compound; space group; case; lab value; functional; remark; result
Nb2CrCo3; P63/mmc; -; -; r²SCAN; -; "ρ 9.061 g/cm³; average nearest-neighbor distance 2.486 Å; a-axis lattice constant 4.814 Å; c 7.572 Å; mean distance between the chromium site and the 6 closest atoms 2.366 Å"
hexagonal CsMgCl3; P63/mmc; +1.5% uniaxial strain along [0001], other dimensions held; -; PBE; without LO-TO splitting; highest Γ-point phonon frequency 352 1/cm
HfSiO4; Fmmm; +1.2% biaxial strain in the (100) plane; unstrained HfSiO4 (I41/amd): volume = 10.73 Å³/atom (diffraction); PBEsol; -; V/N 23.7 A^3/atom
In2AlAs3; I-4m2, tetragonal; -; -; rev-vdW-DF2; -; calculated band gap 0.00 eV
InAlO3; R32, rhombohedral; -; -; MACE-MPA-0 (machine-learned potential); -; bulk modulus K 186 GPa
Mn2Fe3; Fmmm; -; -; MEAM (force field); without LO-TO splitting; highest Γ-point phonon frequency 263 1/cm
WTi2SnS8; C2/m, monoclinic; -; -; PBE; -; V/N 21.4 A^3/atom
PdO2; P42/mnm; at 4 GPa; -; PBE; -; DOS within ~0.2 eV of EF 0.809 states/eV per atom
Fe; Fm-3m; -; Fe (Im-3m): saturation moment per atom = 2.22 μB (ground state); SCAN; doubtful; total magnetic moment per atom 2.82 μB per atom
BiRu2AlO6; R3, rhombohedral; -; -; PET-OMat-S (machine-learned potential); without LO-TO splitting; highest Γ-point phonon frequency 580 1/cm
NiMo2; Fm-3m, cubic; -; -; PET-OMat-S (machine-learned potential); -; lowest zone-center optical phonon frequency (negative if imaginary) 162.6 1/cm
Si5GeN8; Pm; -3% biaxial strain in the (001) plane; -; r²SCAN; -; conduction-band effective mass 0.92 m_e
ordered Ta0.5Nb0.5O2; Pmmm, orthorhombic; -; -; SevenNet-0 (machine-learned potential); without LO-TO splitting; highest Γ-point phonon frequency 608 1/cm
ilmenite NiTiO3; R-3, rhombohedral; -2.4% biaxial strain in the (0001) plane; unstrained NiTiO3 (R-3): saturation moment per atom = 0.446 μB (in a saturating field, 1.5 K, pulsed-field magnetisation); PBE; -; total magnetic moment per atom 0.40 μB per atom
NaAuSe; P4/nmm, tetragonal; -; -; PBEsol; -; "ρ 7.908 g/cm³; average nearest-neighbor distance 2.856 Å; a-axis lattice constant 4.154 Å; c 7.275 Å; mean distance between the gold site and the 12 closest atoms 2.969 Å"
V2WNb2C5; R-3m; +2% biaxial strain in the (0001) plane; -; PBEsol; -; V/N 10.2 A^3/atom
SrCu2As2; P-3m1, trigonal; -1.2% biaxial strain in the (0001) plane; -; r²SCAN; -; "DOS within ~0.2 eV of EF 0.594 states/eV per atom; ΔE vs. the undeformed cell 1.744 meV/atom; average in-plane stress (σxx + σyy)/2 (tensile > 0) -1.194 GPa"
ZnGaAlO4; Imma, orthorhombic; +1.5% biaxial strain in the (100) plane; -; PET-OMat-S+D3(BJ) (machine-learned potential); -; "ΔE vs. the undeformed cell 5.329 meV/atom; average in-plane stress (σxx + σyy)/2 (tensile > 0) 5.518 GPa"
ordered Cd0.5Hg0.5Co2O4; F-43m, cubic; -; -; PBE; -; hole effective mass mh* harmonically averaged over directions 5.774 m_e
Al2B2N3Sb; Cm; -; -; LDA; -; V/N 13.2 A^3/atom
NbCrCN; P3m1, trigonal; -; -; MACE-MPA-0 (machine-learned potential); -; "isotropic shear modulus μ (Hill approximation) 107.2 GPa; E_VRH 283.8 GPa; elastic tensor component C11 406.9 GPa; elastic tensor component C12 192.7 GPa; elastic tensor component C13 193.2 GPa; elastic tensor component C33 440.3 GPa"
ordered Ba0.5Sr0.5Sb2O6; P2/m, monoclinic; -1.5% biaxial strain in the (001) plane; -; PBE; -; "maximum first-shell Ba–neighbour separation r_max 2.682 Å; lattice strain Δd/d0 of the (001) planes 1.393 %"
Ti2Ta2Ru5Al; Amm2, orthorhombic; -1% uniaxial strain along [001]; -; PBEsol; -; V/N 14.5 A^3/atom
Hf3ZrO8; Amm2; +1.6% biaxial strain in the (100) plane, other dimensions held; -; r²SCAN; -; calculated band gap 4.92 eV